compound	space group	functional	remark	calculated band gap [eV]	observed
AlC2P	I-42d	DD-r2SCANH	-	2.49	-
CsK2As	Fm-3m	HSE06	-	1.73	-
RhAsSe	Pca21	r2SCAN+rVV10	-	1.07	-
Cs3InSb2	Pnma	HSE06	-	1.42	-
Sb4As2Te3	C2	r2SCAN+D4	without spin-orbit coupling	0.12	-
Rb2Mo3O9(TeO3)	R3	r²SCAN	-	2.31	-
Ca2(O2)F2	P-1	HSE06	-	5.57	-
MnPdO4	P21212	HSE06	-	2.07	-
Fe3RuS8	R-3	r2SCAN+rVV10	-	0.82	-
LaAgOTe	P4/mmm	r²SCAN	-	1.09	-
Gd2O3	P-1	HSE06	-	5.36	Gd2O3 (Ia-3): band gap = 5.3 eV (approximate)
SiO2	P6/mcc	HSE06	-	7.31	SiO2 (quartz, P3121): band gap = 9.0 eV (approximate)
Cu4Ge2HI4Cl	P-3m1	HSE06+D3	-	1.45	-
ZrW2O8	C2/c	HSE06	-	4.58	ZrW2O8 (P213): band gap = 4.0 eV
ScCoB4	Cmmm	r²SCAN	-	0.00	-
NiS	Fm-3m	r²SCAN	-	0.07	NiS (hexagonal NiAs-type, low-temperature phase, P63/mmc): band gap = 0.15 eV (single crystal, optical reflectivity)